Calculated properties

[GGA-PBEsol] monoclinic Ti₅SeS₃ (Cm): cell volume per atom = 16.3 A^3/atom
[r2SCAN meta-GGA] monoclinic Mg₃Rh₂Zn₄ (C2/m): cell volume per atom = 14.9 A^3/atom
[r2SCAN meta-GGA] tetragonal Ta₄CrW₃N₄ (I4mm): cell volume per atom = 12.1 A^3/atom
[PET-MAD-S 1.6 (machine-learned potential)] Ti2Pd3 (Cmcm): cell volume per atom = 15.4 A^3/atom; vs measured: volume 15.33 Å³/atom (diffraction)
[PET-OMAD-S (machine-learned potential)] Ag4Hg2Sn2SeS3Te4 (Cm): cell volume per atom = 28.6 A^3/atom
[DFT-LDA] clausthalite (lead(II) selenide): cell volume per atom = 27.7 A^3/atom; vs measured: volume 28.67 Å³/atom (298 K, diffraction)
[r2SCAN meta-GGA] hexagonal Hf₆ZrTi₂ (P6/mmm): cell volume per atom = 21.2 A^3/atom
[PET-MAD-S 1.6 (machine-learned potential)] monoclinic Rb₂TeBr₃ClI₂ (Cm): cell volume per atom = 38.1 A^3/atom
[HSE06 hybrid DFT] hexagonal V₄Pd₃ (P6/mmm): cell volume per atom = 14.2 A^3/atom
[PET-OMat-S (machine-learned potential)] PtS2 (Pnnm): cell volume per atom = 18.2 A^3/atom; vs measured: PtS2 (P-3m1): volume 18.26 Å³/atom (diffraction)
[SevenNet-l3i5 (machine-learned potential)] orthorhombic Zr₆C₂O (Pnnm): cell volume per atom = 16.7 A^3/atom
[GGA-PBEsol] monoclinic B₄Si₄Ge₄As₃P (P2): cell volume per atom = 16.7 A^3/atom